[GW (G0W0 from PBE)] Mg4SSeTe2 in P-42m: calculated smallest direct gap = 3.059 eV
[DFT-PBEsol] hexagonal FeNi in #187, under uniaxial strain of -1.6% in the [1-100] direction: mean transverse strain = 0.529 %
[DFT-PBE] Ni4GeSi in Pmmn, +0.8% uniaxial strain along [010]: density of states within about 0.4 eV of the Fermi level = 0.546 states/eV per atom, energy relative to the unstrained cell = 0.593 meV/atom, uniaxial stress, positive in tension = 1.930 GPa
[DFT (LDA)] vacancy-ordered double perovskite SnCs2Cl6: calculated band gap = 2.45 eV [lab value: optical gap = 3.97 eV (cubic vacancy-ordered double perovskite, powder, UV-visible reflectance/absorption)]
[DFT-PBEsol] rhombohedral Co2RhIr in #166, under +1.5% shear between [0001] and [1-100]: mean distance to the nearest neighbour = 2.553 Å, shortest distance from Rh to its first shell of neighbours = 2.550 Å, longest distance from Rh to its first shell of neighbours = 2.620 Å
[DFT-PBE] zinc-blende CdS in F-43m (remark: without LO-TO splitting): highest zone-center phonon = 218 cm-1 [lab value: CdS (F-43m): highest zone-centre phonon = 246 cm⁻¹ (film, 4.1 nm, 100 K, in situ resonant Raman)]
[DFT-PBE] zinc-blende SnC in F-43m: Poisson's ratio (Hill average) = 0.197, Vickers hardness (empirical estimate) = 13.17 GPa, longitudinal speed of sound in a polycrystal = 5.978 km/s, transverse speed of sound in a polycrystal = 3.672 km/s, elastic Debye temperature = 471.4 K
[DFT-PBEsol] orthorhombic AlGaInP3 in #44, (001)-plane biaxial strain: +3%: hole mass (harmonic mean over directions) = 0.261 m_e, energy relative to the unstrained cell = 13.11 meV/atom, mean in-plane stress, positive in tension = 3.143 GPa
[PBE0@PBE] NaLiNb2O6 in R3, +1.5% biaxial strain in the (0001) plane: calculated smallest direct gap = 5.793 eV
[DFT-PBEsol] monoclinic SnHfO4 in #13: electron effective mass = 0.44 m_e
[vdW-DF2] hexagonal CuAl in #187, (0001)-plane biaxial strain: +1.6%: lowest optical phonon at the zone centre (negative if imaginary) = 156.9 cm⁻¹
[rigid-ion Morse (force field)] orthorhombic GeSiO4 in #65, under uniaxial strain of +2% in the [100] direction: energy relative to the unstrained cell = 3.621 meV/atom, uniaxial stress, positive in tension = 6.364 GPa
[DFT-PBE] monoclinic BaSbCl in #9, under uniaxial strain of +1.5% in the [010] direction, other dimensions fixed: energy relative to the unstrained cell = 0.544 meV/atom, uniaxial stress, positive in tension = 0.366 GPa
[rev-vdW-DF2] HgAsNI2 in Amm2, on the lattice of HgPNI2: mean distance to the nearest neighbour = 2.298 Å, mean distance from the As site to its first shell of neighbours = 1.639 Å
[DFT-r2SCAN] cubic IrSrBa2O6 in #225 (remark: not the ground state): largest spin moment on one atom = 1.651 μB
[PET-OMat-S (machine-learned potential)] HfZrPd2Al2 in P-62m (remark: without LO-TO splitting): highest zone-center phonon = 308 cm-1
[DFT-PBE] trigonal Bi3Ni4Sb in #164, P-3m1 ordering, 25% unlike pairs: density of states within about 0.4 eV of the Fermi level = 0.597 states/eV per atom
[r2SCAN+rVV10] Zr2Si3C3Sn2 in P3m1, at 2 GPa: density of states within about 0.2 eV of the Fermi level = 0.491 states/eV per atom
[PW91] MoSeO4 in P2/m, at 7.5 GPa: magnetic moment = 0.00 μB/atom
[MACE-MPA-0 (machine-learned potential)] orthorhombic AlHf in #51: volume = 18.5 Å³/atom
[DFT-r2SCAN] tetragonal PbGe in #119: volume = 25.6 Å³/atom
[DFT-PBEsol] tetragonal TaO2F in #123: lattice constant a = 3.863 Å, lattice constant c = 4.062 Å, density = 6.354 g/cm³, mean distance to the nearest neighbour = 1.956 Å, shortest distance from O to its first shell of neighbours = 1.931 Å, longest distance from O to its first shell of neighbours = 1.931 Å
[MACE-MPA-0 (machine-learned potential)] monoclinic AuCuSi4Sn4 in #5: shear modulus (Hill average) = 12.72 GPa, Young's modulus (Hill average) = 35.68 GPa
[PET-OMat-S (machine-learned potential)] AlP in P-6m2: energy relative to the wurtzite structure = 496.9 meV/atom